{"compound": "Ag7Bi8As9", "space_group": "Pm", "system": "(001) surface", "method": "RPBE", "remark": "relaxed again to a volume 9% larger than its try's", "DFT-RPBE COOH adsorption energy [eV]": 0.23}
{"compound": "GeOs4Te7", "space_group": "R3", "method": "DFT (r2SCAN)", "calculated bandgap [eV]": 0.00}
{"compound": "rhombohedral ordered Sr0.5Ca0.5Se", "space_group": "R-3m", "method": "the study of doping limits (r2SCAN+rVV10, against HSE06's band edges)", "p-type Fermi-level pinning energy above the valence-band maximum [eV]": -0.58, "n-type dopability limit below the conduction-band minimum (CBM) [eV]": -1.27}
{"compound": "chalcopyrite In0.5Ga0.5P", "lab value": "In0.5Ga0.5P (alloy, F-43m): band gap 1.9 eV (295 K)", "method": "DFT (r2SCAN)", "calculated Eg^dir [eV]": 1.57}
{"compound": "monoclinic magnesium selenide", "space_group": "P2/m", "lab value": "MgSe (zinc blende, F-43m): band gap 4.05 eV (300 K)", "method": "hybrid DFT (HSE06)", "calculated bandgap [eV]": 2.89}
{"compound": "RbCuGaAlS4", "space_group": "C2/c", "method": "DFT (r2SCAN)", "modulus of rigidity (G) [GPa]": 24, "elastic modulus (E) [GPa]": 60}
{"compound": "triclinic Ni(BF4)F", "space_group": "P-1", "method": "r2SCAN+U+rVV10", "modulus of rigidity (G) [GPa]": 21, "elastic modulus (E) [GPa]": 52}
{"compound": "trigonal RePd2", "space_group": "P-3m1", "method": "r2SCAN+rVV10", "atomic volume [Å3/atom]": 14.5}
{"compound": "hexagonal Nb5Ge3C", "space_group": "P6_3/mcm", "method": "r2SCAN+rVV10", "net magnetization [μ_B/atom]": 0.00}
{"compound": "LaWN3", "space_group": "R3c", "system": "(11-20) surface", "method": "DFT (r2SCAN)", "ionization potential (IP) [eV]": 5.40}
{"compound": "rhombohedral La2Pd6B", "space_group": "R-3m", "system": "(20-25) facet", "method": "DFT (r2SCAN)", "surface energy [J m⁻²]": 1.26}
{"compound": "monoclinic Li7Ta11N16", "space_group": "P2/m", "system": "(001) facet", "method": "RPBE", "remark": "on (001), nearest to Li and N", "activation barrier Ea for dissociating gaseous H2 on the surface, calculated with the RPBE functional [eV]": 0.45, "RPBE transition-state energy for H2 dissociation [eV]": 0.45, "E_ads(dissociated H2, adjacent fragments, RPBE) [eV]": 0.34}
{"compound": "cubic ordered Cs0.125K0.875", "space_group": "Fm-3m", "system": "(331) facet", "method": "DFT (r2SCAN)", "surface energy [J m⁻²]": 0.12}
{"compound": "cubic Sn(TeO3)2", "space_group": "Pa-3", "method": "DFT (r2SCAN)", "net magnetization [μ_B/atom]": 0.00}
{"compound": "trigonal thulium oxyselenide", "space_group": "P-3m1", "method": "DFT (r2SCAN)", "bulk elastic modulus [GPa]": 129}
{"compound": "KSbO3-type potassium bismuthate", "method": "the study of doping limits (r2SCAN, against HSE06's band edges)", "n-type dopability limit below the conduction-band minimum (CBM) [eV]": -1.36, "p-type Fermi-level pinning energy above the valence-band maximum [eV]": 1.89}